First-principles data

Task: estimate the HSE06+D3 result for GaGeSe (space group R-3m).
Answer: computed band gap E_g 1.05 eV

Q: What does r2SCAN+rVV10 give for the (10-10) Sr2Ni3 surface (space group P-3m1, trigonal) (3.5-Å-thick slab)?
A: The N(E) within ~0.2 eV of E_F is 0.808 states/eV per atom, the spin polarization P close to the Fermi level is -53.64 % and the largest local spin magnetic moment μ_spin is 0.681 μB.

Q: What does GGA-PBEsol give for substitutional scandium on the hafnium site (site 2 of 2) in Hf3TaRu4 (space group P4/mmm, tetragonal) (1 of 12 replaced)?
A: The N(E) within ~0.4 eV of E_F is 0.530 states/eV per atom.

Task: estimate the GGA-PBEsol result for the (100) surface of Co3Ni (space group I4/mmm) (5.2 Å film).
Answer: surface energy σ 2.97 J/m^2

Q: What does MS-B86bl give for Zr3Fe (space group P4/mmm, tetragonal)?
A: The magnetic moment is 0.21 μB per atom.

Task: estimate the PBEsol+DMFT result for Ru9Ir5 (space group P3m1).
Answer: long-time d-shell moment in the paramagnet (maximum over sites) 0.104 μB and instantaneous d-shell moment (maximum over sites) 1.585 μB

Q: What does HSE06+D3 give for a nanosheet of gamma′-GaSe (2L)?
A: The computed E_g (direct) is 2.400 eV.
In the lab, bulk GaSe (P-6m2) shows a smallest direct gap of 2.13 eV (10 K, quoted from Cingolani 1988).

Q: What does GGA-PBEsol give for a (101) film of Fe3Pt2Pd (about 10 Å thick ({301} on the underlying tetragonal axes), with Mn for the outermost Pt)?
A: The ⟨d_NN⟩ is 2.554 Å, the thickness t measured between outermost atomic centres is 9.357 Å and the substituent–host nearest-neighbor distance in the film is 2.526 Å.

Q: What does GGA-PBEsol give for NdO2 (space group C2/m, monoclinic)?
A: The computed band gap E_g is 0.17 eV.

Q: What does HSE give for the (001) surface of LaRh4Ge2 (space group P42/mnm) (9.7 Å film) (remark: doubtful: it includes the strain energy of another functional's geometry)?
A: The surface energy σ is 1.93 J/m^2.

Q: What does r²SCAN give for a slab cut parallel to the (100) plane of Ca3Mg2Zn2 (ca. 11 Å thick, in the ordered crystal's own setting, outermost Mg sites occupied by Cd)?
A: The N(E) within ~0.2 eV of E_F is 0.743 states/eV per atom.

Task: estimate the r²SCAN result for substitutional lead on the strontium site (10-fold site) in SrRuO3 (space group C2221, orthorhombic) (1 of 8 replaced).
Answer: substitution energy E_sub 4.53 eV

Q: What does optB88-vdW give for a neutral missing silver atom in Mg2Y3Ag (space group P4/mmm, tetragonal) (pure-element reservoirs, 24-atom supercell) (remark: doubtful: it includes the strain energy of another functional's geometry)?
A: The defect formation energy is 1.67 eV.

Q: What does PBEsol+D3 give for substitutional sulfur on the nitrogen site in C3N (space group Cmmm, orthorhombic) (with 25% sulfur)?
A: The M_tot per cell is 0.931 μB and the largest local spin magnetic moment μ_spin is 0.206 μB.

Task: estimate the GGA-PBEsol result for substitutional copper on the magnesium site (next to 4 Se) in Mg2Zn3SSe4 (space group Imm2, orthorhombic) (1 of 10 replaced).
Answer: M_tot per cell 0.999 μB and largest local spin magnetic moment μ_spin 0.280 μB

Task: estimate the MEAM (force field) result for the (110) surface of MnFe2Co3 (space group P4/mmm) (8.0 Å film).
Answer: surface energy σ 2.18 J/m^2